Calculated properties

* LaH3 (Fm-3m), +1% uniaxial strain along [110], other dimensions held: revPBE (remark: without LO-TO splitting) highest zone-center phonon frequency 939 cm-1
* ordered In0.5Ga0.5Sb (P3m1), -1.5% uniaxial strain along [1-100]: PET-OMAD-S (machine-learned potential) (remark: without LO-TO splitting) highest zone-center phonon frequency 201 cm-1
* diamond cubic Si: CHGNet 0.3.0 (machine-learned potential) (remark: without LO-TO splitting) highest zone-center phonon frequency 381 cm-1; vs measured: highest zone-centre phonon = 520 cm⁻¹ (Raman scattering)
* OsMoTa2 (Fm-3m), +1.5% biaxial strain in the (001) plane: DFT (PBE) (remark: without LO-TO splitting) highest zone-center phonon frequency 227 cm-1
* B2 RbI: DFT (PBEsol) (remark: without LO-TO splitting) highest zone-center phonon frequency 63 cm-1; vs measured: RbI (Fm-3m): highest zone-centre phonon = 76 cm⁻¹ (film, far-infrared transmission)
* SiGe (Pmma), -1.2% biaxial strain in the (100) plane: PW91 (remark: without LO-TO splitting) highest zone-center phonon frequency 471 cm-1; vs measured: Si0.5Ge0.5 (diamond-type random alloy, Fd-3m): highest zone-centre phonon = 490 cm⁻¹ (film, 300 K, Raman scattering)
* SrPbBr4 (P4/nmm): vdW-DF-C09 (remark: without LO-TO splitting) highest zone-center phonon frequency 163 cm-1
* ZrN (P6_3/mmc), -1% uniaxial strain along [0001]: SevenNet-l3i5 (machine-learned potential) (remark: without LO-TO splitting) highest zone-center phonon frequency 743 cm-1
* fluorite-type CoSi2 (Fm-3m), -1% biaxial strain in the (001) plane: PW91 (remark: without LO-TO splitting) highest zone-center phonon frequency 342 cm-1
* CuCrTe2 (P4/mmm): PET-OMat-S (machine-learned potential) (remark: without LO-TO splitting) highest zone-center phonon frequency 169 cm-1
* ThGeS (I4/mmm): DFT (PBEsol) (remark: without LO-TO splitting) highest zone-center phonon frequency 272 cm-1
* SnGeSeTe (R3m): DFT-LDA (remark: without LO-TO splitting) highest zone-center phonon frequency 172 cm-1
* rock-salt ZrC (Fm-3m): DFT (PBE) (remark: without LO-TO splitting) highest zone-center phonon frequency 417 cm-1; vs measured: zone-centre TO phonon = 13 THz (zone-centre optical mode, TO and LO not distinguished)
* Na3As-type Na3Sb, -0.75% biaxial strain in the (0001) plane: PBE+D3(BJ) (remark: without LO-TO splitting) highest zone-center phonon frequency 210 cm-1
* cubic ZrCs2I6, +1.6% biaxial strain in the (001) plane, other dimensions held: DFT (PBEsol) (remark: without LO-TO splitting) highest zone-center phonon frequency 181 cm-1
* MoSeTe, sheet, -0.75% uniaxial strain in its plane, at right angles to a shortest lattice vector: PET-OMat-S (machine-learned potential) (remark: without LO-TO splitting) highest zone-center phonon frequency 316 cm-1
* AlYO3 (R-3c), +0.75% biaxial strain in the (0001) plane: r2SCAN meta-GGA (remark: without LO-TO splitting) highest zone-center phonon frequency 769 cm-1
* ordered MgS0.5Se0.5 (R-3m), -1.2% biaxial strain in the (11-20) plane: DFT (PBEsol) (remark: without LO-TO splitting) highest zone-center phonon frequency 349 cm-1
* hR3-CaSi2, +2.4% biaxial strain in the (0001) plane, other dimensions held: DFT (PBEsol) (remark: without LO-TO splitting) highest zone-center phonon frequency 391 cm-1; vs measured: unstrained CaSi2 (layered Zintl phase, R-3m): highest zone-centre phonon = 415 cm⁻¹ (powder, Raman spectroscopy)
* InGaPAs (Pmm2), +0.75% biaxial strain in the (001) plane: DFT-LDA (remark: without LO-TO splitting) highest zone-center phonon frequency 325 cm-1
* AlGa2P2Sb (Imm2): DFT-LDA (remark: without LO-TO splitting) highest zone-center phonon frequency 414 cm-1
* TiSi (Cmmm), +3% biaxial strain in the (001) plane, other dimensions held: DFT (PBE) (remark: without LO-TO splitting) highest zone-center phonon frequency 322 cm-1
* orthorhombic perovskite TiBaO3, +3% uniaxial strain along [010]: DFT (PBEsol) (remark: without LO-TO splitting) highest zone-center phonon frequency 533 cm-1; vs measured: unstrained TiBaO3 (Amm2): highest zone-centre phonon = 532 cm⁻¹ (Raman scattering)
* LaLuO3 (P3m1): DFT (PBE) (remark: without LO-TO splitting) highest zone-center phonon frequency 512 cm-1
* ordered Al0.75In0.25As (P-43m): r2SCAN meta-GGA (remark: without LO-TO splitting) highest zone-center phonon frequency 368 cm-1
* Pb2CdF6 (I4/mmm): SevenNet-0 (machine-learned potential) (remark: without LO-TO splitting) highest zone-center phonon frequency 387 cm-1
* trigonal Te (P3121), +1.5% uniaxial strain along [11-20]: PBE+D3(BJ) (remark: without LO-TO splitting) highest zone-center phonon frequency 126 cm-1; vs measured: unstrained Te (trigonal, P3121): highest zone-centre phonon = 140 cm⁻¹ (300 K, Raman scattering)
* I-AuBr, +2% biaxial strain in the (110) plane: r2SCAN+D3(BJ) (remark: without LO-TO splitting) highest zone-center phonon frequency 238 cm-1
* Ga2SrP2 (P6_3/mmc): PET-OMAD-S (machine-learned potential) (remark: without LO-TO splitting) highest zone-center phonon frequency 309 cm-1
* ordered Hf0.5Ti0.5N (P4/mmm), +3% biaxial strain in the (001) plane, other dimensions held: DFT (PBEsol) (remark: without LO-TO splitting) highest zone-center phonon frequency 561 cm-1
* Mg2PI (P3m1): PBE+D3(BJ) (remark: without LO-TO splitting) highest zone-center phonon frequency 411 cm-1
* BCT-ZnO, -2.25% uniaxial strain along [100], other dimensions held: DFT (PBEsol) (remark: without LO-TO splitting) highest zone-center phonon frequency 586 cm-1; vs measured: unstrained ZnO (P63mc): highest zone-centre phonon = 551.7 cm⁻¹ (single crystal, 10 K, inelastic neutron scattering)